| formula | space group | case | method | remark | calculated band gap [eV] | measured |
|---|---|---|---|---|---|---|
| ordered Cd$_{0.75}$Hg$_{0.25}$Se | P3m1 | - | GGA-PBEsol | - | 0.00 | - |
| 2H-gallium phosphide | - | - | r²SCAN | - | 1.69 | GaP (P63mc): band gap = 2.19 eV (nanostructure, film, 10 K, photoluminescence excitation) |
| InAlSe$_{3}$ | R-3 | - | HSE06@PBE | - | 0.85 | - |
| SrH4As2O8 | P-1 | - | HSE06@PBE | - | 5.67 | - |
| In5GaTe6 | - | sheet | HSE06@PBE | - | 1.98 | - |
| 3R-MoS2 | R3m | +3.6% uniaxial strain along [11-20], other dimensions held | HSE06@PBE | - | 1.14 | - |
| Ti$_{2}$Ga | P6$_{3}$/mmc | +2% uniaxial strain along [11-20] | TPSS | - | 0.00 | - |
| ordered In$_{0.5}$Ga$_{0.5}$YN$_{2}$ | P-42m | - | GW (G₀W₀@PBE) | - | 1.02 | - |
| ScInAlN$_{3}$ | Imm2 | - | DFT-LDA | - | 1.76 | - |
| Na2Cl3 | R-3c | - | DFT-LDA | - | 0.00 | - |
| Cs$_{2}$LiBiCl$_{6}$ | P4/mmm | - | r²SCAN | - | 1.70 | - |
| W3MoTe8 | P-6m2 | - | HSE06@PBE | - | 1.14 | - |
| CdPbS2 | P4/mmm | at 6 GPa | DFT-LDA | - | 0.00 | - |
| cubic cadmium selenide | F-43m | -3% uniaxial strain along [001] | B3LYP | - | 1.48 | unstrained CdSe (sphalerite, F-43m): band gap = 1.7 eV (300 K, direct) |
| cubic germanium telluride | - | - | PBE0 | doubtful | 1.03 | GeTe (R3m): optical gap = 0.8 eV (crystalline, approximate absorption edge, probably Burstein-shifted above the true gap) |
| wurtzite cadmium sulfide | - | - | GLLB-SC | - | 2.39 | band gap = 2.4 eV (greenockite) |